Calculations on KTlSSe in I2₁2₁2₁ with TASK yield a theoretical smallest direct gap of 1.681 eV.
With r2SCAN, we obtain for Cs2CaMgP2 in P-4m2 a theoretical smallest direct gap of 1.944 eV.
With HSE06, we obtain for Ba2SnO4 in Pbam (on the lattice of Ba2PtO4) a theoretical smallest direct gap of 4.233 eV.
Calculations on Sr2PbO4-type dicadmium stannate (-2.4% biaxial strain parallel to (100)) with GW (G₀W₀@r²SCAN) yield a theoretical smallest direct gap of 1.885 eV.
With DD-r²SCANH, we obtain for K₂CaZnSTe₂ in Cm a theoretical smallest direct gap of 3.759 eV.
Calculations on Be₂PN₃ in Cmc2₁ with LDA yield a theoretical smallest direct gap of 4.897 eV.
Calculations on MgHg₂Zn₅Se₈ in P3m1 with M06-2X yield a theoretical smallest direct gap of 3.745 eV.
With DD-r²SCANH, we obtain for cobalt arsenide sulfide (CoAsS) in P2₁3 (using the RhAsS cell parameters) a theoretical smallest direct gap of 1.754 eV.
With GLLB-SC, we obtain for SiGe in P2₁ (-3% [100] uniaxial strain, lateral dimensions fixed) a theoretical smallest direct gap of 1.264 eV.
Calculations on Cs₂AuCl in P4/mmm with HSE06 yield a theoretical smallest direct gap of 3.240 eV.
Calculations on MgScInS₄ in Imma with HSE06 yield a theoretical smallest direct gap of 1.704 eV.
Calculations on C40 chromium disilicide (uniaxially strained by -2.4% along [0001]) with PBEsol yield a theoretical smallest direct gap of 0.477 eV. Measurements on unstrained CrSi2 (P6222) find a smallest direct gap of 0.67 eV (optical absorption).
Calculations on Pb₃S₂Se in P3̄m1 with HSE06 yield a theoretical smallest direct gap of 0.841 eV.
Calculations on YSc₃O₈ in Cm (-0.8% biaxial strain parallel to (010)) with LDA yield a theoretical smallest direct gap of 3.466 eV.
With HSE06, we obtain for Sr4CdS5 in I4/mmm a theoretical smallest direct gap of 2.782 eV, a hole mass (harmonic mean over directions) of 0.655 m_e, a shear modulus (Hill average) of 33.22 GPa, a Young's modulus (Hill average) of 82.59 GPa, an elastic constant C11 of 94.24 GPa and an elastic constant C12 of 39.31 GPa.
Calculations on Cs3F2Br in P-3m1 (-4.5% biaxial strain in the (10-10) plane, other dimensions held) with PBEsol+D3 yield a theoretical smallest direct gap of 4.659 eV.
With HSE06, we obtain for GaAl2N3 in I-4m2 (-1.5% uniaxial strain along [001]) a theoretical smallest direct gap of 4.648 eV. In experiments on GaAl2N3 (alloy, P63mc), the band gap is 4.87 eV (film, optical transmittance and reflectance).
Calculations on 4H-stannic sulfide (pressurized to 1.5 GPa) with r²SCAN+D3(BJ) yield a theoretical smallest direct gap of 1.812 eV. Experimentally, SnS2 (CdI2 type (C6), P-3m1) at ambient pressure has a smallest direct gap of 2.88 eV (direct transition, optical absorption).
With HSE06, we obtain for LaSc₃O₆ in R3̄ a theoretical smallest direct gap of 5.754 eV.
Calculations on Li₂ZnGeTe₄ in I4̄2m with TASK yield a theoretical smallest direct gap of 1.351 eV.
With LDA, we obtain for YAlWO₆ in P312 a theoretical smallest direct gap of 3.227 eV.
With DSH, we obtain for TaTe2H in R3m a theoretical smallest direct gap of 2.293 eV.
With HSE06, we obtain for zinc(II) sulfate (ZnSO₄) in I4̄ a theoretical smallest direct gap of 7.178 eV.
Calculations on RaSrSTe in R3m with HSE06 yield a theoretical smallest direct gap of 2.977 eV.
With r²SCAN+SOC, we obtain for rubidium tellurite (Rb₂TeO₃) in P321 (+1.5% equibiaxial strain in (0001), other strain components zero) a theoretical smallest direct gap of 4.087 eV.
With HSE06, we obtain for hexagonal zinc telluride in P6₃mc a theoretical smallest direct gap of 2.253 eV. In experiments on ZnTe (P63mc), the band gap is 2.3 eV (nanostructure, micro-photoluminescence of single nanowires at room temperature).
Calculations on YTaN₂O in Ima2 with r2SCAN yield a theoretical smallest direct gap of 1.914 eV. When YTaN2O (alloy, Pnma) is measured, the band gap is 2.1 eV (diffuse reflectance).
With HSE06, we obtain for chalcopyrite magnesium germanium diphosphide (uniaxially strained by +1.6% along [001]) a theoretical smallest direct gap of 2.245 eV. Experimentally, unstrained MgGeP2 (sphalerite, F-43m) has a band gap of 2.0 eV.
With LDA (VWN), we obtain for Sr₂CdO₃ in I4/mmm (pressurized to 16 GPa) a theoretical smallest direct gap of 2.206 eV.
With HSE06, we obtain for KRbNaBiF6 in F-43m (on the lattice of KRbNaInF6) a theoretical smallest direct gap of 6.480 eV.
With mBJ, we obtain for CN in Pnnm (+1.6% biaxial strain parallel to (010)) a theoretical smallest direct gap of 5.133 eV.
With HISS, we obtain for CClN in Pmmn a theoretical smallest direct gap of 8.181 eV.